DFT results

Calculations on LaOI [P4/nmm] with r2SCAN yield a bulk modulus of 23 GPa.
With r2SCAN, from the optical spectrum, we obtain for LiMg2SbP [Cm] a ħω_p (Drude) of 3.75 eV.
Calculations on the indium tin oxide In8Sn2O15 [C2/c, No. 15] with HSE06 yield a magnetization M of 0.00 μ_B/atom.
Calculations on the cesium indium oxide Cs2In2O3 [P213, No. 198] with HSE06 yield a calculated minimum direct energy gap of 3.65 eV.
Calculations on Ni3CdZn2Al12 [P4/mmm] with r2SCAN yield an E_f of -0.24 eV per atom.
Calculations on Ac2Ge2O7 [Fd-3m, No. 227] with r2SCAN yield an E_f of -2.55 eV per atom.
With r2SCAN, we obtain for the barium yttrium zinc telluride BaY2ZnTe5 [I4/mcm, No. 140] an E_f of -1.42 eV per atom.
Experiment gives Zn3(PO4)2 (phase not stated) a formation enthalpy of -2892 kJ/mol (298 K). Calculations on α-Zn3(PO4)2 [C2/c] with PBEsol yield an E_f of -1.99 eV per atom.
With PBEsol, we obtain for CaMg2 [Fd-3m] a mass density of 1.78 g cm⁻³ and a density of states at the Fermi level of 0.69 per eV per atom.
In the lab, NiZr2 (I4/mcm) shows a band gap of 0 eV (a metal, no gap). Calculations on C16 NiZr2 (treated as non-magnetic) with r2SCAN yield a calculated electronic band gap of 0.00 eV.
With derived from HSE06, and from the Bethe-Salpeter equation (on r2SCAN's bands, from G0W0's gap), with any spin-orbit correction, we obtain for BaSbO3 [Fm-3m, No. 225] (gap: G0W0) a lowest bright exciton energy (incl. any SOC shift) of 2.79 eV.
With r2SCAN, we obtain for the calcium indium oxide Ca2In2O5 [Pnma, No. 62] a G-modulus of 46 GPa and a Young's modulus (Y) of 122 GPa.